[DFT-r2SCAN] monoclinic cesium gallium oxide (Cs3GaO3) [P21/c, #14]: electronic permittivity by r2SCAN = 3.25
[r2SCAN+rVV10] tetragonal Mg2Ti6Zn intermetallic [I4/mmm, #139]: volume = 18 Å³/atom
[DFT-PBEsol] orthorhombic manganese cobalt boride (MnCoB2) [Pmn21, #31]: net magnetic moment = 0.5 μB/atom; vs experiment: Co0.5Mn0.5B (alloy, Pnma): saturation moment per atom = 0.4245 μB (VSM)
[HSE06+D3] trigonal GaTeI [P3m1, #156]: net magnetic moment = 0.0 μB/atom
[DFT-r2SCAN] Sr8Zr2Ta19Fe14Co7Sn5Sb16S8 [Imm2]: calculated least direct gap = 0.32 eV
[r2SCAN+U] rhombohedral nickel technetium oxide (NiTcO3) [R-3, #148]: volume = 10 Å³/atom
[DFT-r2SCAN] hexagonal Mg6B2N [P-6m2, #187]: formation energy = -0.2 eV/atom
[DFT-HSE06] cubic ordered Mg0.75Cd0.25S [P-43m, #215]: calculated least direct gap = 3.77 eV, calculated band gap with spin-orbit coupling = 3.74 eV
[r2SCAN+rVV10] monoclinic DySb3Se4S2 [P21/m, #11]: volume = 26 Å³/atom
[DFT-r2SCAN] trigonal MgGe3O6 [P312, #149]: volume = 12 Å³/atom
[DFT-r2SCAN] tetragonal Al2SeO6 [P42/mnm, #136], temperature: 300: lattice thermal conductivity in its best direction at 300 K by the Boltzmann equation in r2SCAN = 42.50 W/(m K), mean lattice thermal conductivity with one isotope of each element at 300 K by the Boltzmann equation in r2SCAN = 39.01 W/(m K), share of the heat-carrying phonons' scattering that is by four-phonon collisions at 300 K by the Boltzmann equation in r2SCAN = 1.9 %, free path beyond which half of the heat is carried at 300 K by the Boltzmann equation in r2SCAN = 74.5 nm, lattice thermal conductivity along a at 300 K by the Boltzmann equation in r2SCAN = 35.57 W/(m K), lattice thermal conductivity along b at 300 K by the Boltzmann equation in r2SCAN = 35.57 W/(m K)
[DFT-r2SCAN] cubic CaAuSn intermetallic [F-43m, #216], (111)-oriented surface: surface energy = 0.8 J/m2
[DFT-r2SCAN] cubic LiZrPdIn intermetallic [F-43m, #216]: net magnetic moment = 0.0 μB/atom
[r2SCAN+U] Cr8O21 [P-1]: volume = 14 Å³/atom
[r2SCAN+rVV10] hexagonal cesium tantalum sulfide (CsTaS3) [P63/mmc, #194], (10-10)-oriented surface (remark: perhaps lowered by a distortion): surface energy = 0.2 J/m2
[DFT-r2SCAN] rhombohedral Gd2Ir3Zn intermetallic [R-3m, #166]: net magnetic moment = 2.4 μB/atom